Q: What does DFT-r2SCAN give for Co5AgCu (I4mm)?
A: The density of states within about 0.2 eV of the Fermi energy is 0.792 states/eV per atom, the DOS spin polarization near EF is -68.18 % and the max. atomic spin moment ms is 1.929 μB.

Task: estimate the vdW-DF-C09 result for Ca2Cu3PdGe2P2 (C2).
Answer: density of states within about 0.2 eV of the Fermi energy 0.267 states/eV per atom

Task: estimate the rMGGAC result for Hf2IrSi2 (C2/m) (at 8 GPa).
Answer: density of states within about 0.2 eV of the Fermi energy 0.399 states/eV per atom

Task: estimate the DFT-PBEsol result for Ni2In3 (P-3m1).
Answer: density of states within about 0.2 eV of the Fermi energy 0.334 states/eV per atom

Q: What does DFT-r2SCAN give for Pt2B (Pnnm) (at 8 GPa)?
A: The density of states within about 0.2 eV of the Fermi energy is 0.216 states/eV per atom.

Task: estimate the DFT-PBEsol result for Zn7Ni (Fm-3m).
Answer: density of states within about 0.2 eV of the Fermi energy 0.255 states/eV per atom

Q: What does SG4 give for Ni3AgCuGa3 (Pmm2)?
A: The density of states within about 0.2 eV of the Fermi energy is 0.493 states/eV per atom.

Task: estimate the DFT-PBEsol result for CsGaCl3 (Pm-3m).
Answer: density of states within about 0.2 eV of the Fermi energy 0.175 states/eV per atom

Q: What does DFT-r2SCAN give for UPSe (P4/nmm)?
A: The density of states within about 0.2 eV of the Fermi energy is 0.866 states/eV per atom, the DOS spin polarization near EF is 84.91 % and the max. atomic spin moment ms is 2.418 μB.
Measurements on UPSe (P4/nmm) find an ordered moment of 1.35 μB (for U, 4 K, neutron powder diffraction).

Q: What does DFT (LDA) give for D019 Ti3In (-1% biaxial strain in the (0001) plane)?
A: The density of states within about 0.2 eV of the Fermi energy is 1.047 states/eV per atom.

Task: estimate the r2SCAN+SOC result for TiTaFeCo (F-43m) (-2% biaxial strain in the (001) plane).
Answer: density of states within about 0.2 eV of the Fermi energy 0.620 states/eV per atom, max. atomic spin moment ms 1.314 μB and maximum absolute site-resolved orbital moment m_orb 0.055 μB

Q: What does DFT-r2SCAN give for Co5Al (P4/mmm) (on the lattice of Pt5Al)?
A: The density of states within about 0.2 eV of the Fermi energy is 0.777 states/eV per atom, the DOS spin polarization near EF is -55.52 % and the max. atomic spin moment ms is 2.067 μB.

Task: estimate the PBEsol+SOC result for FeAu4Cu3 (Pmmm).
Answer: density of states within about 0.2 eV of the Fermi energy 0.403 states/eV per atom, max. atomic spin moment ms 2.904 μB and maximum absolute site-resolved orbital moment m_orb 0.027 μB

Task: estimate the DFT-HSE06 result for BaPt2Ge (P6_3/mmc).
Answer: density of states within about 0.2 eV of the Fermi energy 0.409 states/eV per atom

Q: What does DFT-PBEsol give for ZnPd3 (P63/mmc) (on the lattice of MnPd3)?
A: The density of states within about 0.2 eV of the Fermi energy is 1.089 states/eV per atom.

Task: estimate the MS-PBEl result for HfCu4Zn (F-43m) (-1% uniaxial strain along [110]).
Answer: density of states within about 0.2 eV of the Fermi energy 0.183 states/eV per atom

Task: estimate the r2SCAN+SOC result for LiZrPd2 (P6_3/mmc).
Answer: density of states within about 0.2 eV of the Fermi energy 0.469 states/eV per atom

Task: estimate the DFT-PBEsol result for CuAl4Sb4Te (Cm).
Answer: density of states within about 0.2 eV of the Fermi energy 0.312 states/eV per atom

Task: estimate the EV93 result for Ta2HfS2Se4 (P3m1).
Answer: density of states within about 0.2 eV of the Fermi energy 0.586 states/eV per atom

Task: estimate the mBEEF result for Pb2HgSnTeSe3 (Pm) (at 3 GPa).
Answer: density of states within about 0.2 eV of the Fermi energy 0.160 states/eV per atom

Task: estimate the v2-sregTM result for Pd3Pt2Fe3 (R-3m) (remark: not the ground state).
Answer: density of states within about 0.2 eV of the Fermi energy 0.699 states/eV per atom, DOS spin polarization near EF -49.14 % and max. atomic spin moment ms 3.122 μB

Q: What does DFT-r2SCAN give for Cd2AuZn3 (R-3m) (+2% biaxial strain in the (0001) plane)?
A: The density of states within about 0.2 eV of the Fermi energy is 0.231 states/eV per atom and the mean in-plane stress σ∥ (positive = tensile) is 2.354 GPa.

Q: What does DFT-r2SCAN give for VAu3 (P6_3/mmc) (remark: not the ground state)?
A: The density of states within about 0.2 eV of the Fermi energy is 0.808 states/eV per atom, the DOS spin polarization near EF is 43.39 %, the Voigt–Reuss–Hill shear modulus is 28.13 GPa, the aggregate Young's modulus Y (VRH) is 79.08 GPa, the C11 is 171.1 GPa and the C12 is 135.7 GPa.

Task: estimate the DFT-PBEsol result for NbPd2 (Immm) (+2% uniaxial strain along [100]).
Answer: density of states within about 0.2 eV of the Fermi energy 0.623 states/eV per atom, mean magnitude of the group velocity on the Fermi surface 5.184 10⁵ m/s, E_strain 3.382 meV per atom and longitudinal stress in uniaxial tension (+) or compression (−) 3.115 GPa

Q: What does HSEsol give for Li3BiTe4 (I4/mmm)?
A: The density of states within about 0.2 eV of the Fermi energy is 0.687 states/eV per atom.

Q: What does TASK give for UCo4Sn (F-43m) (+0.5% uniaxial strain along [111])?
A: The density of states within about 0.2 eV of the Fermi energy is 1.053 states/eV per atom.

Task: estimate the DFT-HSE06 result for PdAgGa2 (P4/mmm) (on the lattice of PdCuGa2).
Answer: density of states within about 0.2 eV of the Fermi energy 0.172 states/eV per atom and mean magnitude of the group velocity on the Fermi surface 13.97 10⁵ m/s

Q: What does DFT-HSE06 give for Ta4NbC5 (I4/m)?
A: The density of states within about 0.2 eV of the Fermi energy is 0.269 states/eV per atom.

Task: estimate the DFT-r2SCAN result for CoPt2Cu5 (I4/mmm) (on the lattice of CoPt2Ni5).
Answer: density of states within about 0.2 eV of the Fermi energy 0.410 states/eV per atom and max. atomic spin moment ms 1.940 μB

Q: What does DFT-r2SCAN give for FeNi3B4 (Pmm2)?
A: The density of states within about 0.2 eV of the Fermi energy is 0.272 states/eV per atom, the DOS spin polarization near EF is -1.71 % and the max. atomic spin moment ms is 1.621 μB.

Task: estimate the MS1 result for TiSe2 (P6_3mc) (-3% biaxial strain in the (0001) plane).
Answer: density of states within about 0.2 eV of the Fermi energy 0.272 states/eV per atom

Q: What does DFT (LDA) give for PdAu5Ag4 (Cmmm)?
A: The density of states within about 0.2 eV of the Fermi energy is 0.272 states/eV per atom.